r²SCAN run on tetragonal CuLaOSe [P4/nmm, no. 129] finished: mean atomic volume = 18.1 Å³ per atom; vs experiment: volume = 18.19 Å³/atom (diffraction)
PBEsol+U+V run on LiVO2 [P63mc], element: V finished: average U value from linear response theory = 5.71 eV, mean linear-response V (metal–ligand) = 0.93 eV, d character of the VBM (PBEsol+U+V) = 46 %
r²SCAN run on Ca2AlAsS2 [R3m] finished: ρ_calc = 2.94 g/cm^3, formation energy with respect to competing phases = 51 meV/atom, cohesive energy = 4.55 eV per atom
r²SCAN run on tetragonal Li₃Pt₂Sb₂ [I-42d, no. 122], NSP calculation finished: heat of formation = -0.73 eV per atom
HSE06 run on Na2CdO2 [P21/c] finished: mean atomic volume = 14.4 Å³ per atom
r²SCAN run on tetragonal FeGa₂Se₄ [I-4, no. 82] finished: mean atomic volume = 24.5 Å³ per atom
HSE06 run on tetragonal BGaLi₂Se₄ [I-4, no. 82] finished: calculated energy gap = 3.47 eV
r²SCAN run on BaSrNiMoO6 [F-43m] finished: max. atomic moment = 1.66 μB, magnetization = 0.00 T, energy advantage of parallel spin alignment over the best alternative arrangement = -31 meV per magnetic atom
PBE run on hexagonal BiCaCu [P6₃mc, no. 186] finished: total magnetic moment per atom = 0.00 μB per atom
r²SCAN+U run on monoclinic La₃NiO₆ [C2/m, no. 12] finished: total magnetic moment per atom = 0.00 μB per atom
PBE run on orthorhombic B₄ThTi [Cmmm, no. 65] finished: heat of formation = -0.69 eV per atom
r²SCAN run on orthorhombic Ce₂Co₃Si₅ [Ibam, no. 72] finished: heat of formation = -0.70 eV per atom